DFT results

At the r2SCAN level, Al$_2$AuZr in P4/mmm, #123 shows an atomic volume of 17.4 Å^3/atom.

According to optPBE-vdW, Zn$_2$HgBeMg$_2$S$_6$ in C2, #5 has an atomic volume of 21.1 Å^3/atom.

At the PBEsol level, ZnAgPO$_4$ in I$\bar{4}$, #82 shows an atomic volume of 13.5 Å^3/atom. Measurements on ZnAgPO4 (P21/c) find a volume of 14.08 Å³/atom (296 K, diffraction).

According to HSE06, CdAgLaSb$_2$ in P3m1, #156 has an atomic volume of 28.7 Å^3/atom.

At the MS-B86bl level, In$_4$Te$_3$N in Pm$\bar{3}$m, #221 shows an atomic volume of 26.6 Å^3/atom.

According to PET-OMat-S (machine-learned potential), GaScYN$_3$ in P3m1, #156 has an atomic volume of 12.0 Å^3/atom.

At the rev-vdW-DF2 level, Li$_2$SrS$_2$ in P$\bar{3}$m1, #164 shows an atomic volume of 20.2 Å^3/atom.

According to rVV10, VNaOCl$_4$ in C2, #5 has an atomic volume of 21.1 Å^3/atom.

According to HSE06, NbTaSb$_2$O$_{10}$ in Amm2, #38 has an atomic volume of 16.8 Å^3/atom.

According to HSE06, PtAg in P4/nmm, #129 (2 + 2 superlattice) has an atomic volume of 16.2 Å^3/atom.

According to rev-vdW-DF2, HfSeH$_2$ in R3m, #160 (-0.75% biaxial strain in the (0001) plane) has an atomic volume of 11.6 Å^3/atom.

According to MEAM (force field), body-centered cubic Mo (+0.8% biaxial strain in the (110) plane) has an atomic volume of 15.7 Å^3/atom. Measurements on unstrained Mo (Im-3m) find a volume of 15.58 Å³/atom (diffraction).

At the AM05 level, Ti$_2$NbSiC$_4$ in P3m1, #156 shows an atomic volume of 12.5 Å^3/atom.

At the r2SCAN level, AuAgPd$_2$ in P2/m, #10 shows an atomic volume of 16.1 Å^3/atom.

According to PBEsol, HgCd$_3$Te$_4$ in R3m, #160 has an atomic volume of 34.3 Å^3/atom.

According to MACE-MPA-0 (machine-learned potential), Rb$_3$KSeTe in R3m, #160 has an atomic volume of 47.6 Å^3/atom.

According to r2SCAN, InGaBaS$_4$ in P4/nbm, #125 has an atomic volume of 26.9 Å^3/atom.

According to PBEsol, InZr$_2$As in Cm, #8 has an atomic volume of 21.8 Å^3/atom.

At the HSE06 level, CaPbZr2O6 in Imm2 shows an atomic volume of 13.5 Å^3/atom.

According to MACE-MPA-0 (machine-learned potential), Zn$_2$AuY$_3$ in P4/mmm, #123 has an atomic volume of 23.1 Å^3/atom.

According to PET-OMat-S+D3(BJ) (machine-learned potential), SbNS$_2$F$_6$ in C2/m, #12 (at 3 GPa) has an atomic volume of 14.8 Å^3/atom.

At the MACE-MPA-0 (machine-learned potential) level, Sr2SnO4 in P21/m (at 4 GPa) shows an atomic volume of 17.2 Å^3/atom.

According to WC, chalcopyrite MgSiP2 in I-42d (-2.25% uniaxial strain along [001]) has an atomic volume of 20.8 Å^3/atom. As measured, unstrained MgSiP2 (I-42d) has a volume of 20.65 Å³/atom (diffraction).

At the rVV10 level, MgCaAsCl in R$\bar{3}$m, #166 shows an atomic volume of 24.7 Å^3/atom.

According to HSEsol, In$_4$PtIrSr$_2$ in Amm2, #38 has an atomic volume of 23.6 Å^3/atom.

According to AM05, orthorhombic tridymite (SiO$_2$) in C222$_1$, #20 has an atomic volume of 13.9 Å^3/atom. In the lab, SiO2 (C2221) shows a volume of 15.08 Å³/atom (diffraction).

At the PET-OMat-S (machine-learned potential) level, Ta2Nb2CN in P3m1 (-2% biaxial strain in the (11-20) plane) shows an atomic volume of 13.6 Å^3/atom.

At the HSE06 level, Cu3Au-type InPt$_3$ (+1.6% biaxial strain in the (111) plane) shows an atomic volume of 16.3 Å^3/atom. Experimentally, unstrained InPt3 (Pm-3m) has a volume of 15.86 Å³/atom (diffraction).

According to MACE-MPA-0 (machine-learned potential), PtGe$_2$ in Fm$\bar{3}$m, #225 has an atomic volume of 18.6 Å^3/atom. As measured, PtGe2 (Pnnm) has a volume of 17.39 Å³/atom (diffraction).

According to MACE-MPA-0+D3(BJ) (machine-learned potential), solid hydrogen peroxide (HO) has an atomic volume of 8.8 Å^3/atom. Experimentally, it has a volume of 8.24 Å³/atom (diffraction).

At the r2SCAN level, Mo$_2$RuNb$_2$ in I4/mmm, #139 shows an atomic volume of 16.2 Å^3/atom.

According to LDA+U, MgLaPtGe2 in I-4m2 has an atomic volume of 19.1 Å^3/atom.